Calculated properties

Crystal & Symmetry & System & Method & Remark & Result & measured \\
\hline
VTiHf2O8 & P1, No. 1 & neutral oxygen vacancy (Vac_O) (next to 2 Hf and 1 V), supercell size: 36 atoms & HSE06 & - & calculated gap between filled and empty levels 1.059 eV; net spin moment of the cell 3 μB; largest spin moment on one atom 1.259 μB & - \\
BeCo2Si & Fm-3m & - & PBEsol & - & density of states within about 0.2 eV of the Fermi level 0.388 states/eV per atom; mean Fermi velocity 3.328 10⁵ m/s & - \\
indium (In) & - & (001)-oriented film, roughly 14 Å in thickness, outermost In sites occupied by Al & PBE & - & mean distance to the nearest neighbour 3.198 Å; height between the outermost atoms 10.97 Å; distance from a replaced site to the nearest atom of the rest of the film 3.104 Å & - \\
hafnium titanate (HfTiO4) & I-4m2, No. 119 & neutral titanium vacancy (V_Ti), supercell size: 30 atoms & PBE & - & net spin moment of the cell 4 μB; largest spin moment on one atom 0.366 μB & - \\
Al3GaN2P2 & P3m1 & - & PBE & doubtful: it includes the strain energy of another functional's geometry & formation energy -0.5 eV/atom & - \\
zinc-blende CdS & F-43m & - & PET-OMat-S (machine-learned potential) & - & shear modulus (Hill average) 18.52 GPa; Young's modulus (Hill average) 49.81 GPa; elastic constant C11 67.75 GPa; elastic constant C12 46.38 GPa; elastic constant C44 26.77 GPa; Poisson's ratio (Hill average) 0.345 & CdS (P63mc): Young's modulus 45 GPa, Poisson's ratio 0.38; CdS (hexagonal, P63mc): shear modulus 15 GPa (polycrystal, 293 K) \\
In3TeSeS & Cm & - & PBE+D3(BJ) & - & volume 31 Å³/atom & - \\
Mo2W5 & I4/mmm, No. 139 & - & BLYP & - & density of states within about 0.4 eV of the Fermi level 0.559 states/eV per atom & - \\
magnesium telluride (MgTe) & P6_422, No. 181 & - & PBE & - & volume 30 Å³/atom & MgTe (P63mc): volume 33.00 Å³/atom (diffraction) \\
HgPbSn2SeTe3 & Amm2, No. 38 & - & LDA & - & formation energy -0.3 eV/atom & - \\
Ge2SiN4 & Cc, No. 9 & neutral germanium vacancy (V_Ge) (site 1 of 2), 28 atoms per supercell, pure elements as reference & PET-OMat-S (machine-learned potential) & - & formation energy 7.8 eV & - \\
SrBaPI & R3m, No. 160 & (11-20) surface plane, d_slab = 9.2 Å & LDA & - & electron affinity 2.3 eV & - \\
HfSiC2 & Cm, No. 8 & niobium-on-hafnium substitution (Nb_Hf) (site 1 of 2), (11-20) biaxial strain ε_∥ = -1.5% (ordered-cell indexing), 1 of 8 sublattice sites & MACE-MPA-0 (machine-learned potential) & - & substitution energy 0.2 eV & - \\
WTaS3Se & P3m1, No. 156 & phosphorus-on-selenium substitution (P_Se), site fraction 1/4 & rev-vdW-DF2 & doubtful & density of states within about 0.4 eV of the Fermi level 0.472 states/eV per atom & - \\
beta-Ga2O3 & C2/m & (100) surface, 11.9 Å film & PBE0@PBE & - & ionization potential 8.8 eV & - \\
AgNa2Sb & Cmcm, No. 63 & - & PBE & - & volume 27 Å³/atom & volume 26.50 Å³/atom (diffraction) \\
W4SeTe7 & P3m1, No. 156 & - & rVV10 & - & calculated widest gap near the Fermi level 0.505 eV; calculated gap between filled and empty levels 0.505 eV & - \\
Si2GeN4 & P2_1/m, No. 11 & - & LDA & doubtful: it includes the strain energy of another functional's geometry & formation energy -1.1 eV/atom & - \\
Sn2SSe & R-3m & (11-20) surface, 6.2 Å film & HSE06 & doubtful: the step to a band edge, which was taken from another method's bands, may not hold here & calculated band gap 0.0 eV & - \\
HfZnO3 & R3c, No. 161 & - & PBE & - & formation energy -2.8 eV/atom & - \\
WGeSi & I4mm, No. 107 & gallium-on-germanium substitution (Ga_Ge), site fraction 1/9 & vdW-DF-cx & doubtful: it includes the strain energy of another functional's geometry & substitution energy -0.2 eV & - \\
niobium metal (Nb) & - & - & PW91 & - & density of states within about 0.2 eV of the Fermi level 1.538 states/eV per atom; mean Fermi velocity 5.535 10⁵ m/s & - \\
AlInCuMn & P4mm, No. 99 & - & SevenNet-0 (machine-learned potential) & - & volume 15 Å³/atom & - \\
InGaAl4P6 & C222 & - & PBEsol & - & hole mass (harmonic mean over directions) 0.294 m_e; shear modulus (Hill average) 44.10 GPa; Young's modulus (Hill average) 112.4 GPa; highest zone-centre vibration of the computed cell 436.6 cm⁻¹; energy of mixing from GaAl2P3 and InAl2P3 in the I-4m2 structure 0.713 meV/atom; Poisson's ratio (Hill average) 0.274 & - \\
3R-silver indium oxide & - & (11-20) surface plane, d_slab = 9.8 Å & r2SCAN & - & electron affinity 4.4 eV & - \\
SnMg2SiN4 & I-4, No. 82 & (100) surface plane, d_slab = 9.4 Å & PBEsol & - & mean distance to the nearest neighbour 1.865 Å; distance between the film's outermost nuclei 8.612 Å; shortest distance between two atoms 1.725 Å & - \\
Al2Ga2P3As & Cm, No. 8 & (010) surface plane, d_slab = 7.9 Å & HSE06@PBE & - & calculated smallest direct gap 2.329 eV & - \\
nitratine (NaNO3) & R-3c & Hg substituting for Na, 1 in 8 & PET-OMat-S (machine-learned potential) & - & substitution energy 4.2 eV & - \\
AlInO3 & R3m, No. 160 & (11-20) surface plane, d_slab = 8.1 Å & HSE06@PBE & - & calculated band gap 3.2 eV & - \\
zinc-blende GaP & F-43m & Te substituting for P, 1 in 16 & PBE & - & calculated widest gap near the Fermi level 1.376 eV; calculated gap between filled and empty levels 0.000 eV & undoped GaP (F-43m): band gap 2.35 eV (an indirect gap, at 1.3 K) \\
CuAl2-type chromium diantimonide & I4/mcm, No. 140 & - & PBE & - & lattice constant a 6.532 Å; lattice constant c 5.759 Å & - \\
SiSn & Pmma, No. 51 & (001) surface plane, H-passivated thin film, t = 18.1 Å & HSE06 & - & calculated band gap 0.6 eV & - \\